Simulation summary

[PBE] CsCl-type CoSi (Pm-3m, #221): lattice constant a = 2.784 Å, density = 6.694 g/cm³, mean distance to the nearest neighbour = 2.411 Å, shortest distance from Si to its first shell of neighbours = 2.411 Å, longest distance from Si to its first shell of neighbours = 2.411 Å [observed: CoSi (cubic, P213): density 6.6 g/cm³]
[HSEsol] copper aluminum telluride (CuAlTe2), 2D slab: computed band gap = 1.99 eV
[rev-vdW-DF2] manganese platinum sulfide (MnPtS4) (P2/m, #10): volume = 17.8 Å³ per atom
[PBEsol] H2PbO2 (Cm, #8): volume = 11.7 Å³ per atom
[WC] indium oxide (In2O3) (R-3, #148): computed band gap = 1.17 eV [observed: In2O3 (cubic bixbyite, Ia-3): band gap 2.9 eV (indirect)]
[SevenNet-0 (machine-learned potential)] niobium titanium tungsten oxide (Nb2TiWO8) (Cm, #8), [001] axis strained uniaxially by -1.5%: energy relative to the unstrained cell = 1.221 meV/atom, uniaxial stress, positive in tension = -1.544 GPa
[r2SCAN] Si2GeO6 (C222, #21), under biaxial strain of +2% in the (010) plane: energy relative to the unstrained cell = 6.449 meV/atom, mean in-plane stress, positive in tension = 3.780 GPa
[PBEsol] rubidium iron fluoride (RbFeF4) (P4/mmm, #123): volume = 16.1 Å³ per atom [observed: RbFeF4 (Pbcm): volume 15.30 Å³/atom (diffraction)]